formula; symmetry; system; functional; remark; result; measured
Ga2TeSe; P63mc; +1.6% biaxial strain in the (0001) plane; DFT (LDA); -; "energy relative to the unstrained cell 3.724 meV/atom; mean in-plane stress, positive in tension 1.504 GPa"; -
Cu2CdPbS3Te; Cm; -; DFT-HSE06; -; formation energy -0.36 eV/atom; -
SnSe; P2_1/m; under uniaxial strain of -3% in the [100] direction; HISS+SOC; -; calculated band gap 0.77 eV; unstrained SnSe (orthorhombic (GeS-type, Pnma)): band gap = 0.89 eV (single crystal, 300 K, optical absorption)
Na2Ba2UO2S4; P-1; +2.4% uniaxial strain along [001]; DFT-PBEsol; -; calculated band gap 1.28 eV; -
Ca2In; I4/mmm; -; DFT-HSE06; doubtful; density of states within about 0.2 eV of the Fermi level 0.534 states/eV per atom; -
GaAlSb2; Pmm2; -; DFT-HSE06; -; calculated band gap 1.27 eV; -
AlSe2; Pa-3; -; PBEsol+D3(BJ); doubtful: it includes the strain energy of another functional's geometry; energy relative to the P1 structure -8.76 meV/atom; -
Ge3Si; C2/m; under uniaxial strain of +1.5% in the [100] direction; DFT-r2SCAN; -; "lattice constant a 26.38 Å; lattice constant b 3.961 Å; lattice constant c 6.853 Å; density 4.581 g/cm³; mean distance to the nearest neighbour 2.418 Å; shortest distance from Si to its first shell of neighbours 2.379 Å"; -
CoPtSi; P4/nmm; -2.25% [001] uniaxial strain, lateral dimensions fixed; DFT-r2SCAN; -; "density of states within about 0.2 eV of the Fermi level 0.637 states/eV per atom; energy relative to the unstrained cell 8.298 meV/atom; uniaxial stress, positive in tension -9.556 GPa"; -
V2Sn2S5Se3; Pm; -; HSE06+D3(BJ); -; calculated band gap 0.00 eV; -
H8Mn3P2O12; P2_1/c; -; DFT-PBEsol; not the ground state; bulk modulus 65 GPa; -
SiGe; P3m1; -; rVV10; -; hole mass (harmonic mean over directions) 0.157 m_e; -
Ti7Bi; I4/mmm; -; DFT-r2SCAN; -; formation energy -0.06 eV/atom; -
Li6UO6; R-3m; under uniaxial strain of +2% in the [1-100] direction; DFT-PBEsol; -; calculated band gap 2.19 eV; -
Ga3Se3S; R-3m; -; DFT-HSE06; -; formation energy -0.50 eV/atom; -
MoWO6; P4mm; -1% biaxial strain in the (001) plane; DFT-r2SCAN; -; "energy relative to the unstrained cell 3.691 meV/atom; mean in-plane stress, positive in tension -4.030 GPa"; -
LaLi5; F-43m; -; DFT-PBEsol; -; bulk modulus 18 GPa; -
Sr2CoH5; I4mm; cell parameters taken from Sr2IrH5; DFT-HSE06; -; calculated smallest direct gap 1.080 eV; -
RaMgBiH; P3m1; -; DFT-PBEsol; -; formation energy -0.62 eV/atom; -
KRbCd2Sb2Cl12; C2; -; DFT-r2SCAN; -; mean distance from the Sb site to its 6 nearest neighbours 2.669 Å; -
CuAsSeTe; R-3m; -; r2SCAN+D3(BJ); -; calculated smallest direct gap 0.621 eV; -
A15 Ta3Au; Pm-3n; -; DFT-r2SCAN; -; volume 17.7 Å³/atom; volume = 17.78 Å³/atom (diffraction)
HfZr2N; Cmc21; -4.5% biaxial strain in the (010) plane; PET-OMat-S (machine-learned potential); -; volume 17.0 Å³/atom; -
Ti2Co3NiAl10; Amm2; -; AM05; -; density of states within about 0.4 eV of the Fermi level 0.465 states/eV per atom; -
Mg2Ta3O8; C2/m; -; DFT-HSE06; doubtful: it includes the strain energy of another functional's geometry; formation energy -2.66 eV/atom; -
Ti3Co5Al4; Pmm2; +3% (010) biaxial strain; DFT-PBEsol; -; magnetic moment 0.04 μB/atom; -
W2N; P-31m; -; DFT-PBEsol; -; formation energy -0.18 eV/atom; W2N (Fm-3m): formation enthalpy = -17 kcal/mol (298 K)
Zr2Mn6B; Fm-3m; spins parallel; DFT-HSE06; -; calculated band gap 0.00 eV; -
Hg2Cd2S2TeSe; P4/mmm; -; DFT-HSE06; -; formation energy -0.23 eV/atom; -
In6N3PAs2; P3m1; P3m1-ordered, unlike-pair fraction 33%; PET-MAD-S 1.6 (machine-learned potential); -; volume 21.0 Å³/atom; -
MgAu5Sn; P4/mmm; -; DFT-PBEsol; -; lowest optical phonon at the zone centre (negative if imaginary) 50.55 cm⁻¹; -
CuPtNi2Al2; Amm2; under uniaxial strain of +1.6% in the [001] direction; DFT-HSE06; -; "density of states within about 0.2 eV of the Fermi level 0.300 states/eV per atom; energy relative to the unstrained cell 1.414 meV/atom; uniaxial stress, positive in tension 2.008 GPa"; -